First-principles data

[r2SCAN meta-GGA] wolframite-type InVO₄, +1.6% (001) biaxial strain: volume per atom = 11.2 A^3/atom [observed: unstrained InVO4 (Cmcm): volume = 13.53 Å³/atom (diffraction)]
[r2SCAN meta-GGA] Pb₃HgSe₂Te₂ in R3̄m, rhombohedral: volume per atom = 30.4 A^3/atom
[PET-OMat-S (machine-learned potential)] NiAgAl₅ in R3m, rhombohedral: volume per atom = 15.6 A^3/atom
[BEEF-vdW] Be₄FeSi in F4̄3m, cubic: volume per atom = 8.4 A^3/atom
[GGA-PBEsol] Cd4Mg3S6Se in R3m: volume per atom = 24.3 A^3/atom
[r2SCAN meta-GGA] CaCu₄Sb₂ in P4₂/mnm, tetragonal: volume per atom = 18.1 A^3/atom
[SevenNet-l3i5 (machine-learned potential)] ScHfNi₄Al₂ in P6̄m2, hexagonal: volume per atom = 14.5 A^3/atom
[r2SCAN meta-GGA] TiRu6Si5 in Cmmm: volume per atom = 12.6 A^3/atom
[GGA-PBEsol] Cu₂O in Imma, orthorhombic, +0.5% (010) biaxial strain: volume per atom = 12.6 A^3/atom [observed: unstrained Cu2O (Pn-3m): volume = 12.96 Å³/atom (diffraction)]
[r2SCAN meta-GGA] Pd₄Ag₂ZnCd in P4/mmm, tetragonal: volume per atom = 15.8 A^3/atom
[r2SCAN+D3(BJ)] NbMo₃S₄Se₄ in P6̄m2, hexagonal: volume per atom = 19.4 A^3/atom
[mBEEF] MgPb3Se4 in P-43m: volume per atom = 36.3 A^3/atom
[SG4] YBO₂Se in Cmc2₁, orthorhombic, +1.2% axial strain in the [010] direction: volume per atom = 19.3 A^3/atom
[SevenNet-l3i5 (machine-learned potential)] Sr₄PbS₅ in I4/mmm, tetragonal: volume per atom = 27.8 A^3/atom
[PET-MAD-S 1.6 (machine-learned potential)] Ge₅SnS₅Se in P3m1, trigonal, at 6 GPa: volume per atom = 19.4 A^3/atom
[r2SCAN+D3(BJ)] ZrTiS₄ in P2/m, monoclinic, +3% (100) biaxial strain: volume per atom = 21.8 A^3/atom
[PET-MAD-S 1.6 (machine-learned potential)] distorted-rutile NbO₂ in I4₁/a, tetragonal, at 6 GPa: volume per atom = 11.4 A^3/atom [observed: NbO2 (I41/a) at ambient pressure: volume = 11.68 Å³/atom (diffraction)]
[MACE-MPA-0 (machine-learned potential)] In3CuO in P4/mbm (remark: doubtful: it relaxed to a cell whose proportions differ from the given one's by over 8%): volume per atom = 15.9 A^3/atom
[MACE-MPA-0 (machine-learned potential)] NaBaAgHfS₄ in P4̄2₁m, tetragonal: volume per atom = 26.5 A^3/atom
[DFT-LDA] Ti₃Co₃Si₂Ge in P6̄, hexagonal: volume per atom = 12.5 A^3/atom
[PET-MAD-S 1.6+D3(BJ) (machine-learned potential)] In₃AlP₂Sb₂ in C2, monoclinic: volume per atom = 28.2 A^3/atom
[HSE06 hybrid DFT] monoclinic Ga₂S₃, +2.4% (001) biaxial strain: volume per atom = 23.0 A^3/atom [observed: unstrained Ga2S3 (Cc): volume = 21.34 Å³/atom (294 K, diffraction)]
[GGA-PBEsol] Sc₆Co₃AsP₂ in C2, monoclinic, at 2.5 GPa: volume per atom = 15.9 A^3/atom
[PET-OMat-S (machine-learned potential)] Mg₃LiHg₂ in P4/mmm, tetragonal: volume per atom = 20.8 A^3/atom
[r2SCAN meta-GGA] Fe2InSi in P4/mmm (remark: doubtful: it relaxed to a cell whose proportions differ from the given one's by over 8%): volume per atom = 13.7 A^3/atom
[PET-OMAD-S (machine-learned potential)] RuAsSe in P21, +3% biaxial strain in the (001) plane: volume per atom = 18.1 A^3/atom
[r2SCAN+D3(BJ)] TaSn₃S₇Te in P3m1, trigonal: volume per atom = 22.6 A^3/atom
[DFT-LDA] CuAu-ordered InGaSb₂ in P4̄m2, tetragonal: volume per atom = 30.3 A^3/atom
[r2SCAN+D3(BJ)] C6Cl6 in P21/c, +1% biaxial strain in the (100) plane: volume per atom = 18.5 A^3/atom
[r2SCAN meta-GGA] TeS in P6₃/mmc, hexagonal: volume per atom = 23.3 A^3/atom
[HSE06 hybrid DFT] epsilon-Ti2N in P42/mnm: volume per atom = 12.1 A^3/atom [observed: volume = 12.37 Å³/atom (diffraction)]
[HSE06 hybrid DFT] TiPt₂Al in Fm3̄m, cubic: volume per atom = 15.1 A^3/atom